Computed values

Calculations on Te (space group P3₁21, trigonal) (-1% [0001] uniaxial strain) with PBEsol+D3(BJ) (remark: doubtful: it relaxed to a cell whose proportions differ from the given one's by over 8%; without LO-TO splitting) yield a highest-frequency Γ mode without LO–TO splitting of 124 cm⁻¹. Experiment gives unstrained Te (P3221) a highest zone-centre phonon of 141 cm⁻¹ (Raman at room temperature). With r2SCAN, we obtain for Si₃GeSn₂ (space group I4̄m2, tetragonal) (ε_biax = +3% in the (001) plane) (remark: without LO-TO splitting) a highest-frequency Γ mode without LO–TO splitting of 356 cm⁻¹. Calculations on BaS (space group R3m, rhombohedral) with PBEsol (remark: without LO-TO splitting) yield a highest-frequency Γ mode without LO–TO splitting of 240 cm⁻¹. As measured, BaS (Fm-3m) has a highest zone-centre phonon of 150 cm⁻¹ (infrared reflection TO mode). Calculations on AgAuZnGeTe₄ (space group I4̄, tetragonal) with r2SCAN (remark: without LO-TO splitting) yield a highest-frequency Γ mode without LO–TO splitting of 210 cm⁻¹. With PET-OMat-S (machine-learned potential), we obtain for InHgBi₂As₂ (space group Pm, monoclinic) (remark: without LO-TO splitting) a highest-frequency Γ mode without LO–TO splitting of 150 cm⁻¹. With r2SCAN, we obtain for Zn₂Si₂PAs₃ (space group C2, monoclinic) (ε_biax = +1% in the (001) plane) (remark: without LO-TO splitting) a highest-frequency Γ mode without LO–TO splitting of 444 cm⁻¹. Calculations on TiSiO₄ (space group Cmmm, orthorhombic) with rigid-ion Morse (force field) (remark: without LO-TO splitting) yield a highest-frequency Γ mode without LO–TO splitting of 953 cm⁻¹. Calculations on Sc₃In₂Al₂N₇ (space group R3̄m, rhombohedral) (ε_biax = +2% in the (0001) plane) with HSE06 (remark: without LO-TO splitting) yield a highest-frequency Γ mode without LO–TO splitting of 706 cm⁻¹.